Calculations on WMo₂ (Fmmm, #69) with PBE yield a density of states within about 0.2 eV of the Fermi level of 0.566 states/eV per atom and a mean Fermi velocity of 7.401 10⁵ m/s.
With PBE, we obtain for MgCuAs (P4/nmm, #129) a formation energy of -0.35 eV per atom.
When PbS (Fm-3m) is measured, the ionisation energy is 5 eV (photoemission threshold). Calculations on the (1 1 0) facet of galena (PbS) (12.5-Å-thick slab) with MS2 yield an ionization potential of 4.60 eV.
Calculations on S substituting for Se (next to 3 Mo) in WMoSe2Te2 (P3m1) (1 in 8) with rVV10 (remark: doubtful: it includes the strain energy of another functional's geometry) yield a substitution energy of -0.48 eV.
As measured, Gd2O3 (Ia-3) has an electron affinity of 2.5 eV. With PBEsol, we obtain for the (0001) hexagonal Gd₂O₃ surface (17.5-Å-thick slab) an electron affinity of 2.85 eV.
In experiments on LiF (Fm-3m), the surface energy is 0.34 J/m² (single crystal). Calculations on the (0 0 1) LiF surface (16.0-Å-thick slab) with PBE+D3(BJ) (remark: doubtful: it includes the strain energy of another functional's geometry) yield a surface energy of 0.60 J/m².
Calculations on a neutral Te vacancy (next to 3 Cd and 1 Mg) in CdMgTe2 (P3m1) (36-atom cell, from the pure elements) with PBE+D3(BJ) (remark: doubtful: it includes the strain energy of another functional's geometry) yield a formation energy of 2.60 eV.
Calculations on the (1 1 0) pyrite-type CoTe₂ surface (6.7-Å-thick slab) with PBE yield a density of states within about 0.2 eV of the Fermi level of 0.851 states/eV per atom.
Calculations on Ba₃Al₃Si₂Ge (R32, #155) with r2SCAN yield a formation energy of -0.50 eV per atom.
With r2SCAN, we obtain for a chromium dopant on a manganese site in rutile MnF₂ (P4₂/mnm, #136) (substituted fraction x = 1/8) a net spin moment of the cell of 1 μB and a largest spin moment on one atom of 4.606 μB.
Measurements on GaTe0.5Se0.5 (alloy, monoclinic, C2/m) find a band gap of 1.8 eV (nanostructure, photoluminescence). Calculations on a sheet of Ga₂TeSe (P3m1, #156) (layer number N = 1) with HSE06@PBE yield a theoretical band gap of 1.92 eV.
When GaN (F-43m) is measured, the C11 is 285 GPa (4.7 K, picosecond acoustics). When GaN (F-43m) is measured, the Young's modulus is 293 GPa (film, Berkovich nanoindentation), the C12 is 149 GPa (film, 515 nm, 295 K, surface Brillouin scattering) and the C44 is 157.7 GPa (film, 515 nm, 295 K, surface Brillouin scattering). When GaN (P63mc) is measured, the shear modulus is 123 GPa (isotropic average of measured elastic constants) and the Poisson's ratio is 0.183 (298 K). With PBEsol+D3(BJ), we obtain for zinc-blende GaN (F4̄3m, #216) a shear modulus (Hill average) of 98.71 GPa, a Young's modulus (Hill average) of 255.5 GPa, an elastic constant C11 of 281.3 GPa, an elastic constant C12 of 169.8 GPa, an elastic constant C44 of 144.6 GPa and a Poisson's ratio (Hill average) of 0.294.
With HSE06, we obtain for the (110) surface of CaH2 (Fm-3m) (5.7 Å film) an electron affinity of 1.23 eV.
Calculations on the (1 1 1) Cu surface (6.2-Å-thick slab) with RPBE (remark: doubtful) yield a density of states within about 0.2 eV of the Fermi level of 0.344 states/eV per atom.
Measurements on ZrO2 (phase not stated) find an electron affinity of 2.4 eV. Calculations on the (0 1 0) m-ZrO₂ surface (7.9-Å-thick slab) with PBE yield an electron affinity of 1.69 eV.
Calculations on P substituting for Se (site 3 of 3) in In2Ga2Se3Te (P3m1) (8.33% P) with PBE (remark: doubtful) yield a net spin moment of the cell of 0.099 μB and a largest spin moment on one atom of 0.013 μB.
Calculations on the (100) surface of ZrSiO4 (I-4m2) (5.6 Å film) with HSE06@PBE yield a theoretical smallest direct gap of 5.256 eV.
With PBEsol, we obtain for a silicon dopant on a phosphorus site in Al₄PSb₃ (Pmm2, #25) (1-in-4 doping, with +2% equibiaxial strain parallel to (001)) a substitution energy of 1.61 eV.
With PBEsol, we obtain for Sc₃BIn (R3̄m, #166) (remark: doubtful) a density of states within about 0.4 eV of the Fermi level of 0.829 states/eV per atom.
With PBEsol, we obtain for the (1 1 0) B2 TiZn surface (Pm3̄m, #221) (6.6-Å-thick slab) a mean distance to the nearest neighbour of 2.659 Å, a distance between the film's outermost nuclei of 4.491 Å and a shortest distance between two atoms of 2.633 Å.
Calculations on SnGe₃Si₂N₈ (Pm, #6) with HSE06 yield a theoretical widest gap near the Fermi level of 3.707 eV and a theoretical gap between filled and empty levels of 3.707 eV.
Calculations on ZrGeO4 (I41/a) with SCAN yield a theoretical smallest direct gap of 4.591 eV.
Calculations on a neutral vacant nitrogen site (next to 3 Ge) in Ge₅SiN₈ (I4̄, #82) (28 atoms per supercell, pure elements as reference) with AM05 (remark: doubtful: it includes the strain energy of another functional's geometry) yield a formation energy of 2.42 eV.
Calculations on a titanium dopant on an aluminum site (6-fold site) in InGaAl₂Sb₄ (P222, #16) (substituted fraction x = 1/8) with MACE-MPA-0 (machine-learned potential) yield a substitution energy of -0.29 eV.